Calculated properties

crystal  symmetry  case  method  remark  result  lab value
CuZr  Pm-3m  -  revPBE  -  ΔE_f -0.1 eV per atom  -
Cr3Ge2  P-6m2  -  DFT-LDA  -  B_0 209 GPa  -
cubic MnO₂  No. 227  -  HSE06 hybrid DFT  -  computed electronic band gap 3.2 eV  MnO2 (β, P42/mnm): band gap 0.26 eV
SiSn  F-43m  -  DFT (PBE)  -  cell volume per atom 28 Å^3/atom  -
tetragonal ordered Al₀.₅Ga₀.₅As  No. 123  -  DFT (PBEsol)  -  ΔE_f -0.1 eV per atom  -
rhombohedral SnTiBiLiO₆  No. 146  +2.25% uniaxial strain along [11-20]  revTPSS  doubtful  direction-averaged hole mass m_h (harmonic mean) 2.590 m_e  -
trigonal AlTi₂La₃O₉  No. 164  -  SCAN  -  average DOS within approximately ±0.4 eV of the Fermi level 0.281 states/eV per atom; spin polarization around the Fermi energy 56.85 %; largest atomic spin magnetic moment 0.704 μ_B  -
hexagonal CuAgLa₂Si₂  No. 187  +0.8% uniaxial strain along [0001]  PBE+D3  -  computed electronic band gap 0.0 eV  -
Al3PAs2  P3m1  -  GLLB-SC  -  direction-averaged hole mass m_h (harmonic mean) 0.316 m_e  -
trigonal ZrSi₇C₈  No. 156  -  DFT-LDA  -  ΔE_f -0.2 eV per atom  -
orthorhombic FeZrH₂  No. 65  -  MACE-MPA-0 (machine-learned potential)  -  ΔE_f -0.3 eV per atom  -
trigonal V₅Ti₃C₄  No. 156  -  PET-OMat-S (machine-learned potential)  -  elastic tensor component C11 183.9 GPa; elastic tensor component C12 285.0 GPa; elastic tensor component C13 104.1 GPa; elastic tensor component C33 277.5 GPa; elastic tensor component C44 10.29 GPa  -
tetragonal Ir₂ThSi₂  No. 129  +1.5% biaxial strain in the (001) plane  LAK  -  average DOS within approximately ±0.2 eV of the Fermi level 0.432 states/eV per atom  -
brownmillerite-type In₂Sr₂O₅  -  +1.6% uniaxial strain along [100]  DFT (PBEsol)  -  total energy per atom referenced to zero strain 1.131 meV/atom; uniaxial stress σ (positive in tension) 1.631 GPa  -
hexagonal ordered W₀.₇₅Mo₀.₂₅S₂  No. 187  -  rVV10  -  computed minimum vertical band gap 1.360 eV  W0.75Mo0.25S2 (alloy, P63/mmc): band gap 2.27 eV (1 layer, 300 K, scanning tunnelling spectroscopy)
full-Heusler SnCo₂V  -  -  SevenNet-0 (machine-learned potential)  -  ΔE_f -0.1 eV per atom  -